First-principles data

| Formula | Space group | System | Theory | Remark | Result | experiment |
|---|---|---|---|---|---|---|
| LaMnRuSi2 | I-4m2 | - | WC | doubtful: it includes the strain energy of another functional's geometry | formation energy -0.7 eV/atom | - |
| clinopyroxene MgGeO3 | C2/c | (0 0 1) slab, 10.2-Å-thick slab | HSE06@PBE | - | calculated band gap 4.4 eV | bulk MgGeO3 (Pbca): optical gap = 5.68 eV (polycrystal, 295 K, diffuse reflectance) |
| ZrO2 | P4_2/nmc | In-for-Zr substitution (In_Zr), 1-in-8 replacement | PBE | - | calculated widest gap near the Fermi level 4.033 eV; calculated gap between filled and empty levels 0.000 eV | undoped ZrO2 (tetragonal, P42/nmc): band gap = 5.8 eV |
| hexagonal HfB2 | - | Sc-for-Hf substitution (Sc_Hf), 1-in-8 replacement | PBEsol | - | substitution energy 0.2 eV | - |
| FeI3 | P-31m | neutral missing Fe atom (v_Fe), supercell size: 24 atoms, chemical potential limit: Fe-rich | PET-OMat-S (machine-learned potential) | doubtful: it includes the strain energy of another functional's geometry | formation energy 0.7 eV | - |
| InAlGa2O6 | Cm | - | PBE | - | volume 11 Å³/atom | - |
| ordered SnS0.5Se0.5 | Pmn2_1 | (1 0 0) slab, 8.2-Å-thick slab | HSE06 | - | calculated smallest direct gap 1.545 eV | - |
| Si2P2O | Cmc2_1 | (0 1 0) slab, 12.7-Å-thick slab | PBEsol | - | electron affinity 4.3 eV | - |
| CrFeAs | P4/nmm | (1 0 0) slab, 7.1-Å-thick slab | PBEsol | doubtful | work function 4.6 eV | - |
| orthorhombic NiGe | - | - | LDA | - | density of states within about 0.2 eV of the Fermi level 0.291 states/eV per atom | - |
| SrSnP | - | (100) film, about 9 Å thick (on the ordered crystal's own axes), with Bi for the outermost Sn | PBEsol | - | mean distance to the nearest neighbour 2.650 Å; height between the outermost atoms 6.588 Å; distance from a replaced site to the nearest atom of the rest of the film 2.497 Å | - |
| HfVO4 | P2_1/c | (0 0 1) slab, 5.1-Å-thick slab | PBEsol | - | mean distance to the nearest neighbour 1.820 Å; distance between the film's outermost nuclei 4.057 Å; shortest distance between two atoms 1.731 Å | - |
| In3PAsSb | Imm2 | - | MACE-MPA-0 (machine-learned potential) | - | volume 31 Å³/atom | - |
| RuNiGe2 | P2_1 | (0 0 1) slab, 14.2-Å-thick slab | revPBE | doubtful: it includes the strain energy of another functional's geometry | surface energy 1.7 J/m2 | - |
| α-quartz GeO2 | - | - | SevenNet-0 (machine-learned potential) | - | volume 14 Å³/atom | volume = 13.54 Å³/atom (298 K, diffraction) |
| SbAsO4 | - | Cl-for-O substitution (Cl_O) (site 3 of 3) in a sheet, 1-in-16 replacement | PBEsol | - | ionization potential 5.5 eV | - |
| Zr3C2 | R-3c | - | vdW-DF-C09 | doubtful: it includes the strain energy of another functional's geometry | formation energy -0.8 eV/atom | - |
| ordered Sn0.25Si0.25Ge0.5 | Pmn2_1 | In-for-Sn substitution (In_Sn), 1-in-8 replacement | PBEsol | - | lattice constant a 4.065 Å; lattice constant b 8.248 Å; lattice constant c 5.856 Å; mean distance from the doped site to its 4 nearest neighbours 2.602 Å; change in volume per atom -0.221 % | - |
| LaY5Nb2O14 | C2/m | - | PBE | - | volume 14 Å³/atom | - |
| CoAg3 | Pm-3m | - | EAM (force field) | not the ground state | shear modulus (Hill average) 46.58 GPa; Young's modulus (Hill average) 124.4 GPa; highest zone-centre vibration of the computed cell 200.4 cm⁻¹; energy of mixing from Ag and Co in the Fm-3m structure 133.6 meV/atom; Poisson's ratio (Hill average) 0.336; longitudinal speed of sound in a polycrystal 4.304 km/s | - |
| ordered Mg0.8Cd0.2S | I-4m2 | (1 0 0) slab, 4.0-Å-thick slab | r²SCAN+rVV10 | doubtful: it includes the strain energy of another functional's geometry | surface energy 0.6 J/m2 | - |
| ordered Mg1.5Zn0.5In | P-62m | (0 1 0) slab, 9.9-Å-thick slab | PBE | - | mean distance to the nearest neighbour 2.980 Å; distance between the film's outermost nuclei 8.165 Å; shortest distance between two atoms 2.912 Å | - |
| ordered Hg0.6Zn0.4Se0.2Te0.8 | R3m | - | MACE-MPA-0 (machine-learned potential) | - | formation energy -0.3 eV/atom | - |
| NbV2WSi8 | Pmmm | Mn-for-vanadium substitution (Mn_V), 1-in-4 replacement | PBEsol | - | density of states within about 0.4 eV of the Fermi level 0.340 states/eV per atom | - |